Computed values

Calculations on Au4S (Pm) with r2SCAN+rVV10 yield a formation energy of 0.1 eV per atom.

With r2SCAN+U, we obtain for Ba2F6Ti (Pbca, #61) a mass density of 4.94 g/cm³.

Calculations on Fe2CuBe2Al (P4/mmm) with DFT-r2SCAN yield a formation energy of -0.1 eV per atom.

Calculations on Cu3O3Y (R-3c, #167) with DFT-r2SCAN yield a mass density of 5.68 g/cm³ and an E_coh per atom of 5.04 eV per atom.

With DFT-r2SCAN, we obtain for B5BaNO7 (Pna21, #33) a cell volume per atom of 8 A^3/atom.

With r2SCAN+rVV10, we obtain for alpha-PbO2-type SnO2 (Pbcn) a mass density of 7.08 g/cm³ and an E_coh per atom of 4.99 eV per atom. In the lab, SnO2 (rutile, P42/mnm) shows a cohesive energy of 330 kcal/mol. In the lab, SnO2 (tetragonal, P42/mnm) shows a density of 6.9 g/cm³.

With DFT-r2SCAN, we obtain for the (011) surface of Ta24Os5Au3 (C222) a surface energy of 3.2 J/m^2.

Calculations on GeTa4 (P2, #3) with DFT-r2SCAN yield a formation energy of -0.1 eV per atom.

Calculations on CFeO4Tl (Pbca, #61) with r2SCAN+U yield a computed band-gap energy of 2.4 eV.

Calculations on BiCuInSe4 (R-3m, #166) with r2SCAN+rVV10 yield a formation energy of -0.4 eV per atom.

Calculations on the (001) face of K2[B(OH)3](C4H2O4) (P212121, #19) with DFT-r2SCAN yield a surface energy of 0.1 J/m^2.

Calculations on HfAl4GeSb (Pmm2) with DFT-r2SCAN yield a decomposition energy ΔE_d (compound minus competing phases) of 184 meV per atom, an E_coh per atom of 4.02 eV per atom and a DOS at E_F of 0.38 per eV per atom.

Calculations on NaAg2Cu2Fe5Se10 (P222) with DFT-r2SCAN yield a cell volume per atom of 26 A^3/atom.

Calculations on Ba2Fe6O11 (P-6, #174) with r2SCAN+U yield a formation energy of -2.0 eV per atom.

Calculations on MgO6W2 (C2/c, #15) with r2SCAN+U yield a cell volume per atom of 11 A^3/atom.

With r2SCAN+U, we obtain for O4SnV (Cmmm, #65) a formation energy of -2.2 eV per atom.

With DFT-r2SCAN, we obtain for B8Nb3Ti (10-11) (P6/mmm, #191) a surface energy of 2.8 J/m^2.

With r2SCAN+rVV10, we obtain for Al2F10O24P8Zr3 (100) (P-1, #2) a surface energy of 0.1 J/m^2.

With DFT-r2SCAN, we obtain for Mn3Pt2Se8 (C2/m, #12) a formation energy of -0.6 eV per atom.

Calculations on BRu4 (P-6m2, #187) with DFT-r2SCAN yield a total magnetic moment per atom of 0.0 μB/atom.

Calculations on Cd3F2H6O6Pt (C2/m, #12) with r2SCAN+rVV10 yield a mass density of 5.01 g/cm³, a decomposition energy ΔE_d (compound minus competing phases) of 110 meV per atom and an E_coh per atom of 3.62 eV per atom.

With r2SCAN+rVV10, we obtain for FS2V (Cmcm, #63) a formation energy of -1.5 eV per atom.

With DFT-r2SCAN, we obtain for BaBiCuF7 (P21/c) a site magnetic moment (max.) of 0.75 Bohr magnetons, a magnetization of 0.00 T and a FM stabilisation energy against the most favourable competing order of -1 meV per magnetic atom.

Calculations on the (100) surface of CaF2 (P42/mnm) with DFT-r2SCAN yield a surface energy of 0.7 J/m^2. In experiments on CaF2 (phase not stated), the surface energy is 0.45 J/m² (78 K).

Calculations on BiS6TlZr2 (P21/m, #11) (no spin) with r2SCAN+rVV10 yield a mass density of 5.52 g/cm³ and an E_coh per atom of 4.80 eV per atom.

With DFT-r2SCAN, we obtain for BaMn3Se4 (Pnma) a site magnetic moment (max.) of 4.29 Bohr magnetons, a magnetization of 0.00 T and a FM stabilisation energy against the most favourable competing order of -92 meV per magnetic atom.

Calculations on CaLaCuFeO5 (P4mm) with r2SCAN+U yield a mass density of 5.74 g/cm³ and a decomposition energy ΔE_d (compound minus competing phases) of 88 meV per atom.

With DFT-r2SCAN, we obtain for Cr4CH2 (010) (Pbam, #55) a surface energy of 1.6 J/m^2.

Calculations on Ca4Cu2ZnSn5 (Pm) with DFT-r2SCAN yield a total magnetic moment per atom of 0.0 μB/atom.

With r2SCAN+rVV10, we obtain for Hf2MoO7 (P-1, #2) a formation energy of -3.1 eV per atom.

Calculations on SiS2-type BeCl2 with DFT-r2SCAN yield a cell volume per atom of 24 A^3/atom. Experimentally, it has a volume of 22.58 Å³/atom (diffraction).

Calculations on WZ AlAs with DFT-r2SCAN yield a total magnetic moment per atom of 0.0 μB/atom.